Simulation summary

half-Heusler MgCuBi by r2SCAN => bulk modulus 64 GPa
CaGa4S7 (calcium gallium sulfide) in Pmn21 by r2SCAN => bulk modulus 23 GPa
Yb7Au3 in P63mc by r2SCAN => bulk modulus 39 GPa
Ni12ZnSb3 in P4/mmm by r2SCAN => bulk modulus 188 GPa
V2O3 (vanadium oxide) in P1 by r²SCAN+U => bulk modulus 218 GPa [observed: V2O3 (R-3c): bulk modulus = 175 GPa (powder, X-ray diffraction under hydrostatic compression)]
monoclinic Rb2KYF6 by r2SCAN => bulk modulus 34 GPa
intermetallic SrAg2Zn4 in I4/mmm by r2SCAN => bulk modulus 71 GPa
Sr2Ni3PtGe4 (strontium nickel platinum germanide) in P-4m2 by r2SCAN => bulk modulus 96 GPa
Sr3Zn4Ge4 (strontium zinc germanide) in Immm by r2SCAN => bulk modulus 57 GPa
Rb2PaF7 in C2/c by r2SCAN => bulk modulus 39 GPa
Au3NbSe4 in P-43m by r²SCAN+rVV10 => bulk modulus 36 GPa
intermetallic Nb2RuPt in P4/mmm by r2SCAN => bulk modulus 248 GPa